DFT results

## ZnHg2Cd2Se5 [Imm2]
r2SCAN results
mean atomic volume: 27.8 Å^3/atom

## Sn2Li2CaSr [P-3m1]
PBEsol results
remark: without LO-TO splitting
highest optical phonon frequency at Γ: 349 cm-1

## TaTiW3 [I4mm]
LDA results
electronic density of states near the Fermi level (within about 0.2 eV): 0.835 states/eV per atom

## Cd2CaP2 [P-3m1]
HSE06 results
theoretical Eg (direct): 1.516 eV
experiment: band gap = 1.58 eV (powder, photoluminescence)

## CdNa2I4 [I-42m]
B3LYP+SOC results
lowest zone-center optical phonon frequency (negative if imaginary): 22.12 cm-1

## Ni3MgS4 [P-43m]
vdW-DF3-opt2 results
electronic density of states near the Fermi level (within about 0.2 eV): 0.845 states/eV per atom

## YAu2Ge2 [I4/mmm], at 6 GPa
LDA results
mean atomic volume: 18.0 Å^3/atom

## La2Ag2O5 [C2/m]
HSE12s results
electronic density of states near the Fermi level (within about 0.2 eV): 0.192 states/eV per atom

## SnPbIn2KRb [Imm2]
MS-PBEl results
E_form: -0.23 eV per atom

## IrCu3Y4 [Im-3m]
PET-OMAD-S (machine-learned potential) results
compression modulus: 88 GPa

## Au3Pt2 [R-3m], +1% biaxial strain in the (0001) plane
PBEsol results
lowest zone-center optical phonon frequency (negative if imaginary): 36.03 cm-1

## Al5P2AsBi2 [C2]
PBEsol results
mh* (harmonic average over directions): 0.220 m₀
GH: 33.80 GPa
E_VRH: 86.13 GPa
ν_VRH: 0.274
polycrystalline longitudinal elastic wave velocity vl: 4.855 km/s

## Zn3Au4Zr [P4/mmm]
r2SCAN results
electronic density of states near the Fermi level (within about 0.2 eV): 0.471 states/eV per atom

## SrCaS2 [R-3m], +3% biaxial strain in the (10-10) plane, other dimensions held
r2SCAN results
mean nearest-neighbour (NN) spacing: 2.940 Å
min. S–1NN distance: 2.912 Å
d_max from S to its first coordination shell: 3.061 Å

## AlZnTa2 [Amm2], +3% biaxial strain in the (001) plane
r2SCAN+SOC results
mean atomic volume: 16.8 Å^3/atom

## beta-gallium(II) sulfide [P63/mmc], +3.38% shear strain between [1-100] and [11-20]
PBEsol+D3 results
strain energy Es: 3.085 meV atom⁻¹
shear stress: 1.426 GPa

## Cu2Rh4Zr5Hf [I4mm], +4.5% biaxial strain in the (110) plane, other dimensions held
r2SCAN+SOC results
electronic density of states near the Fermi level (within about 0.4 eV): 0.870 states/eV per atom
strain energy Es: 65.28 meV atom⁻¹
mean biaxial stress (tension positive): 12.06 GPa

## Al3GaPAs3 [Cm]
r2SCAN results
lowest zone-center optical phonon frequency (negative if imaginary): 74.83 cm-1

## SnAgIn [P4/nmm]
WC results
remark: doubtful: it includes the strain energy of another functional's geometry
E_form: 0.01 eV per atom

## SnRuNb6 [Pm-3]
HSE06 results
theoretical band gap: 0.00 eV

## KZrAsO5 [C2/c]
PBEsol results
theoretical Eg (direct): 3.035 eV

## rock-salt ZnO [Fm-3m]
r2SCAN results
mean atomic volume: 9.8 Å^3/atom
experiment: ZnO (P63mc): volume = 11.90 Å³/atom (293 K, diffraction)

## SnTi3O8 [C222]
RPA@r2SCAN results
E_form: -2.83 eV per atom

## ScIn2N3 [P-3m1]
PBEsol results
mh* (harmonic average over directions): 0.404 m₀
GH: 109.9 GPa
E_VRH: 276.4 GPa
elastic stiffness constant C11: 364.6 GPa
elastic stiffness constant C12: 112.5 GPa